First-principles data

HfO2: monoclinic HfO2 with 1 C and 4 H added, in charge state +2, structure df7f60; PBEsol; energy from the start: -4.99 eV
CuBr with 10^15 lithium dopant atoms per cubic centimetre, synthesized at 150 °C with the anion share set to 1; HSE (33% exact exchange) defect energies with mass action (remark: a lower limit); log10 of the solubility per cm³: 21.50
Ca4BaTe5 in R-3m; r²SCAN+rVV10; calculated band gap: 1.71 eV
Si: the Si(001) surface with 1 Ge and 3 H added, structure 62e422; PBEsol; energy from the start: 0.07 eV
Y2GeI2 in R-3m; HSE06; calculated band gap: 0.58 eV
NbCoO4 in C2/m; r²SCAN+U; volume: 11.8 Å³ per atom [observed: volume = 11.76 Å³/atom (diffraction)]
ZnMg14O15 in I4/m; r²SCAN+rVV10; formation energy: -2.93 eV per atom
NbO2I in Pnma; HSE06; calculated band gap: 1.67 eV
H in W containing 25 ppm of vacancies at 500 °C; LDA; migration barrier: 0.152 eV; trap's binding energy: 1.24 eV; log10 of the apparent Sieverts' constant in mol/(m³ Pa^½): -0.848; log10 of the permeability in mol/(m s Pa^½): -12.85
GaNiY in Pnma; r2SCAN; formation energy: -0.66 eV per atom
AcPt2Pb2 in I4/mmm; PBE; calculated band gap: 0.00 eV
PtTiSi in Pnma; r2SCAN; density: 10.17 g/cm³; energy above competing phases: -128 meV/atom; cohesive energy: 6.08 eV/atom; states at Fermi level: 0.14 per eV per atom